Simulation summary

Compound & Symmetry & Theory & Result & measured \\
\hline
orthorhombic MgSiO$_{3}$ perovskite & - & DFT (PBEsol) & crystal density 4.072 g/cm³; average distance from each atom to its closest neighbor 1.839 Å; a-axis lattice constant 4.944 Å; b-axis lattice constant 6.917 Å; cell parameter along the c axis 4.789 Å; smallest separation between any magnesium atom and another atom 2.020 Å & density 4.1 g/cm³ (bridgmanite, GdFeO3-type perovskite), a = 4.931, b = 6.899, c = 4.778 Å (diffraction, on the paper's own axes) \\
MnMgSe$_{2}$ & P$\bar{4}$m2 & DFT (PBE) & theoretical E$_{gap}$ 2.04 eV & - \\
Sr2ZrTiO6 & P4/mmm & PBE0 & theoretical lowest direct band-gap energy E$_{dir}$ 4.382 eV & - \\
ordered InTe$_{0.25}$Se$_{0.5}$S$_{0.25}$ & P3m1 & PBE+D3(BJ) & V/N 29.8 A^3/atom & - \\